Simulation summary

NaCl-type cadmium sulphide, +1.5% [001] uniaxial strain by DD-RSH-CAM → calculated Eg^dir 2.752 eV [measured: unstrained CdS (wurtzite, P63mc): band gap 2.42 eV (at Γ)]
CdZn2S3 (P31m) by HSEsol → calculated Eg^dir 2.664 eV
Cu₂GaBTe₄ (#82), +1% axial strain along [100] at fixed cross-section by DFT-HSE06 → calculated Eg^dir 1.794 eV
GaAlS₂ (#187) by HSE06+D3 → calculated Eg^dir 3.279 eV
PbTe₂ (#58) by TASK → calculated Eg^dir 1.040 eV
B1 aluminum nitride by DFT-HSE06 → calculated Eg^dir 7.309 eV [measured: AlN (F-43m): smallest direct gap 5.93 eV (film, spectroscopic ellipsometry)]
Li₂YO₆I (#148) by HSE12+SOC → calculated Eg^dir 5.676 eV
Ag₂HgGeS₂Te₂ (#5), -1.5% [010] uniaxial strain by DFT (LDA) (remark: doubtful: the gap is so narrow that the bands may be crossed or inverted) → calculated Eg^dir 0.128 eV